DFT results

[HSE] CdMnTe2 (P3m1) (remark: not the ground state): magnetic moment per atom = 1.25 μB/atom
[r²SCAN] O2V, 2D sheet (remark: doubtful): magnetic moment per atom = 0.33 μB/atom
[LDA] hexagonal FeTe (P6_3/mmc), started as Pnma: magnetic moment per atom = 0.63 μB/atom
[PBEsol+U] MnO7Sb2Zn (C2), +1.6% uniaxial strain along [010]: magnetic moment per atom = 0.45 μB/atom
[r²SCAN] FeB2 (P6/mmm): magnetic moment per atom = 0.31 μB/atom
[r²SCAN] hcp Co, +0.8% biaxial strain in the (0001) plane: magnetic moment per atom = 1.76 μB/atom [expt.: unstrained Co (P63/mmc): saturation moment per atom 1.72 μB (from saturation magnetisation)]
[LDA] ReS2Se2W (P-6m2): magnetic moment per atom = 0.00 μB/atom
[GGA-PBE] AlB2-type CrB2 (P6/mmm), at 4 GPa: magnetic moment per atom = 0.36 μB/atom
[GGA-PBEsol] BFeNi (Fmmm): magnetic moment per atom = 0.60 μB/atom
[HSE] F5Fe4Se3 (Cmcm) (remark: not the ground state): magnetic moment per atom = 1.25 μB/atom
[LDA] MnCoPtNi (Pmmm): magnetic moment per atom = 1.01 μB/atom
[GGA-PBE] CrTlIn2 (P42/mnm): magnetic moment per atom = 0.00 μB/atom
[LDA] FeNi (Pmmn), +1% biaxial strain in the (001) plane: magnetic moment per atom = 1.56 μB/atom [expt.: unstrained Fe0.5Ni0.5 (alloy, Fm-3m): saturation moment per atom 1.65 μB (magnetisation)]
[r²SCAN] FeKO8Ti3 (Cm): magnetic moment per atom = 0.00 μB/atom
[LDA] HIV (P6_3/mmc): magnetic moment per atom = 1.00 μB/atom
[GGA-PBE] γ′-Fe4N (Pm-3m), spins ferromagnetic: magnetic moment per atom = 2.00 μB/atom [expt.: Fe4N (Pm-3m): net moment 1.77 μB/atom (from magnetisation measurements)]